RPBE gives TlCl (Pm-3m, cubic) an a-axis length of 4.045 Å. In the lab, TlCl (Pm-3m) shows a = 3.84 Å.

r2SCAN+D3 gives tetragonal TlInTe2 (I4/mcm, tetragonal) an a-axis length of 8.561 Å and a c-axis lattice parameter of 7.239 Å. Experimentally, TlInTe2 (I4/mcm) has a = 8.478, c = 7.186 Å (diffraction).

HSEsol gives Ir2S3 (Pbcn, orthorhombic) an a-axis length of 8.387 Å, a b of 5.962 Å and a c-axis lattice parameter of 6.101 Å.

AM05 gives Fe2As (P4/nmm) an a-axis length of 3.543 Å and a c-axis lattice parameter of 5.778 Å. Experimentally, Fe2As (P4/nmm) has a = 3.63, c = 5.98 Å (C38).

HSE06+D3 gives alpha-Sm (R-3m) an a-axis length of 3.593 Å and a c-axis lattice parameter of 25.802 Å. Experiment gives Sm (R-3m) a = 3.621, c = 26.25 Å (α-Sm (rhombohedral), 298 K, hexagonal cell).

vdW-DF2 gives vulcanite CuTe (Pmmn, orthorhombic) an a-axis length of 3.519 Å, a b of 4.138 Å and a c-axis lattice parameter of 7.450 Å. Experiment gives it a = 3.1, b = 4.02, c = 6.86 Å (diffraction, on the paper's own axes).

r2SCAN+D3 predicts that Cs2HgCl4 (Pnma) has an a-axis length of 9.897 Å, a b of 7.476 Å and a c-axis lattice parameter of 13.330 Å. Experimentally, Cs2HgCl4 (Pnma) has a = 9.814, b = 7.602, c = 13.42 Å (295 K, diffraction, on the paper's own axes).

r2SCAN+D3 gives antifluorite Li2O an a-axis length of 4.527 Å. Experimentally, it has a = 4.628 Å (antifluorite).